DFT results

According to HSE, KRbMgZn₂Se₄ (space group Cm, no. 8) has a calculated minimum direct energy gap of 2.991 eV.
According to HSE06+D3, O1-nickel dioxide (uniaxially strained by -1.6% along [1-100]) (remark: doubtful: two programs disagree under rVV10) has a calculated minimum direct energy gap of 2.868 eV.
At the HSE level, VFe₄AlGe₂ (space group R-3m, no. 166) (in the unit cell of VFe₄AlSi₂) shows a calculated minimum direct energy gap of 1.499 eV.
At the RS-DDH level, Lu2C3N6 (space group R-3c) (+1.6% uniaxial strain along [1-100], other dimensions held) shows a calculated minimum direct energy gap of 6.433 eV.
According to HISS, Mg₂AgGaTe₄ (space group I-42m, no. 121) (uniaxially strained by +1.5% along [001]) has a calculated minimum direct energy gap of 2.581 eV, a strain-induced change in total energy of 0.623 meV per atom and an applied uniaxial stress (σ > 0 for tension) of 0.427 GPa.
At the PBEsol+D3(BJ) level, MgCdZn3S5 (space group R3m) (+2% uniaxial strain along [1-100]) shows a calculated minimum direct energy gap of 1.569 eV.
According to GGA-PBEsol, B6Sb5P (space group P31m) (+1.5% shear strain between [11-20] and [0001]) has a calculated minimum direct energy gap of 0.993 eV.
At the HSE level, Sc2TaAsO8 (space group Cmmm) shows a calculated minimum direct energy gap of 3.030 eV, a harmonic mean of the directional hole effective masses of 2.044 m_0, a Voigt–Reuss–Hill shear modulus of 110.6 GPa, a Hill Young's modulus EH of 282.0 GPa, a Poisson's ratio (Voigt–Reuss–Hill average) of 0.276 and an aggregate compressional wave velocity VP of 7.783 km s⁻¹.
According to r²SCAN, Sn2GeSi (space group R3m) (-1.5% biaxial strain in the (0001) plane) has a calculated minimum direct energy gap of 0.263 eV.
At the revTPSS level, B₃N₂P (space group C222, no. 21) shows a calculated minimum direct energy gap of 1.222 eV.
According to HSE12s, FrYTe2 (space group P63/mmc) (on the lattice of FrScTe2) has a calculated minimum direct energy gap of 2.207 eV.
At the DD-RSH-CAM level, RbNaTeCl₆ (space group P312, no. 149) (uniaxially strained by -2.4% along [1-100]) shows a calculated minimum direct energy gap of 5.513 eV.
At the BLYP level, Mg4ZnSe5 (space group R3m) (at 3 GPa) shows a calculated minimum direct energy gap of 1.983 eV.
According to GW (G0W0@HSE06), SnGe₂Br₆ (space group C2/m, no. 12) has a calculated minimum direct energy gap of 3.258 eV.
According to SCAN, lithium peroxide (space group P4₂/mnm, no. 136) (pressurized to 20 GPa) has a calculated minimum direct energy gap of 4.272 eV. Measurements on LiO (P63/mmc) at ambient pressure find an optical gap of 3.0 eV (powder, 295 K, UV/Vis diffuse reflectance).
According to HSE, KAgO₂ (space group C2/c, no. 15) ((001) biaxial strain, ε∥ = +1.5%, ε⊥ = 0) has a calculated minimum direct energy gap of 3.197 eV.
According to TM, CsNaSeF₆ (space group P312, no. 149) ((0001)-plane biaxial strain: +1%) has a calculated minimum direct energy gap of 4.521 eV.
At the SOGGA11 level, ordered K₀.₅Na₀.₅MgGe₂O₅F (space group C2/m, no. 12) shows a calculated minimum direct energy gap of 4.260 eV.
According to evGW0@PBEsol, chalcopyrite zinc silicon nitride has a calculated minimum direct energy gap of 4.879 eV.
At the MS-B86bl level, K₂PdSe₂ (space group Cmc2₁, no. 36) shows a calculated minimum direct energy gap of 1.639 eV.
According to GGA-PBEsol, ordered Cd₀.₂Hg₀.₂Zn₀.₆Se (space group R3m, no. 160) (in the unit cell of CdHgZn₃S₅) has a calculated minimum direct energy gap of 0.540 eV.
According to DSH, ScZn₃AlO₆ (space group R3m, no. 160) has a calculated minimum direct energy gap of 5.386 eV.
According to DSH, ordered CsK₁.₅Na₀.₅H₂F (space group C2, no. 5) has a calculated minimum direct energy gap of 6.353 eV.
At the TASK level, TiGe2O6 (space group P-31m) shows a calculated minimum direct energy gap of 3.296 eV.